Computed values

CaGa2NiRu (space group I-4m2)
functional: HSE06 hybrid DFT
D(E) averaged from about 0.2 eV below to about 0.2 eV above E_F: 0.171 states/eV per atom
G_Hill: 43.11 GPa
VRH Young's modulus: 110.8 GPa
elastic modulus C11: 156.0 GPa
elastic modulus C12: 51.92 GPa
elastic modulus C13: 58.27 GPa

SrLaAu2Sb2 (space group P-3m1)
functional: PET-MAD-S 1.6 (machine-learned potential)
G_Hill: 25.70 GPa
VRH Young's modulus: 66.66 GPa
elastic modulus C11: 108.5 GPa
elastic modulus C12: 55.83 GPa
elastic modulus C13: 33.27 GPa
elastic modulus C33: 61.72 GPa

Ge2V (space group P6222)
functional: optB88-vdW
remark: doubtful: it includes the strain energy of another functional's geometry
formation energy: -0.10 eV per atom

CdTlP3O6 (space group R3)
functional: r2SCAN meta-GGA
calculated density: 4.466 g/cm^3
mean nearest-neighbour distance: 1.739 Å
lattice parameter a: 9.381 Å
length of lattice vector c: 7.401 Å
average P-site bond length (2 nearest neighbors): 1.577 Å

CaZn3O4 (space group Amm2)
functional: PBEsol+D3(BJ)
theoretical minimum direct band gap: 1.370 eV

Ba2CCl2N2 (space group C2/m)
functional: r2SCAN meta-GGA
remark: doubtful: two programs disagree under PBEsol
harmonic average of the effective mass of holes over crystal directions: 5.911 mₑ

bcc F6S (space group Im-3m)
functional: r2SCAN+D3(BJ)
remark: doubtful: two programs disagree under rVV10
mean atomic volume: 13.7 Å^3/atom
experimental value: F6S (C2/m): volume = 12.64 Å³/atom (diffraction)

AlH6KLiNa (space group F-43m)
functional: r2SCAN meta-GGA
harmonic average of the effective mass of holes over crystal directions: 0.646 mₑ
highest phonon frequency at q = 0 for the cell used in the calculation: 1593 1/cm

B19 IrW, biaxially strained by -1.5% in the (100) plane
functional: r2SCAN meta-GGA
D(E) averaged from about 0.2 eV below to about 0.2 eV above E_F: 0.569 states/eV per atom
average band velocity magnitude at E_F: 6.266 10⁵ m/s
strain energy: 15.52 meV atom⁻¹
⟨σ_∥⟩ (tension positive): -11.78 GPa

Na2LaBiSe4 (space group P2/m)
functional: r2SCAN meta-GGA
harmonic average of the effective mass of holes over crystal directions: 0.502 mₑ
highest phonon frequency at q = 0 for the cell used in the calculation: 180.1 1/cm

Gd3In3PdRh5 (space group Imm2)
functional: DFT (PBEsol)
calculated density: 11.04 g/cm^3
mean nearest-neighbour distance: 2.842 Å
lattice parameter a: 4.697 Å
cell length b: 14.10 Å
length of lattice vector c: 6.528 Å
mean Pd–neighbor distance (8 nearest neighbors): 2.875 Å

B2Ir3La (space group P6/mmm)
functional: PBEsol+SOC
D(E) averaged from about 0.2 eV below to about 0.2 eV above E_F: 0.402 states/eV per atom

ordered In0.25Al0.75Sb (space group I-42m), biaxially strained by -1% in the (100) plane
functional: DD-r2SCANH
theoretical minimum direct band gap: 1.814 eV

PdSi2YZn (space group I-4m2)
functional: r2SCAN+SOC
formation energy: -0.79 eV per atom

As2MoTa (space group Imm2)
functional: DFT-LDA
D(E) averaged from about 0.2 eV below to about 0.2 eV above E_F: 0.359 states/eV per atom
average band velocity magnitude at E_F: 4.753 10⁵ m/s

BCSc (space group P63/mmc)
functional: r2SCAN meta-GGA
phonon-induced electrical resistivity parallel to the basal plane at 300 K: 6.266 uOhm cm
c-axis resistivity due to electron-phonon scattering at 300 K: 7.126 uOhm cm
electron-phonon coupling parameter: 0.178
electronic mean free path at T = 300 K: 30.36 nm

Br3CsPd (space group C2/m)
functional: HSE06 hybrid DFT
lowest zone-center optical phonon frequency (negative if imaginary): 17.38 1/cm

Li2O3Pt (space group C2/m)
functional: r2SCAN meta-GGA
mean Pt–neighbor distance (6 nearest neighbors): 2.030 Å

AlIn2N4Y (space group I-4), fixed ScIn2AlN4 cell
functional: r2SCAN meta-GGA
theoretical band-gap energy: 1.74 eV

Br (space group I4/m)
functional: CHGNet 0.3.0+D3(BJ) (machine-learned potential)
remark: doubtful: it relaxed to a cell whose proportions differ from the given one's by over 8%; without LO-TO splitting
ω_max(Γ): 279 1/cm
experimental value: Br (Cmce): highest zone-centre phonon = 301 cm⁻¹ (Raman spectroscopy)

Rh3Mg2In (space group P-3m1)
functional: r2SCAN meta-GGA
formation energy: -0.57 eV per atom

Mo5Rh2Ta (space group P-4m2), fixed TaV5Rh2 cell
functional: HSE03+SOC
theoretical band-gap energy: 0.00 eV

In2Rh2Sn (space group P-3m1)
functional: PBEsol+DMFT
largest long-lived d-shell local moment in the paramagnetic state: 0.028 μB
max. d-shell μ_inst: 1.133 μB
mass enhancement m*/m: 1.076

Li2O (space group Fm-3m), uniaxially strained by +4.5% along [111]
functional: r2SCAN meta-GGA
average electron effective mass: 0.52 mₑ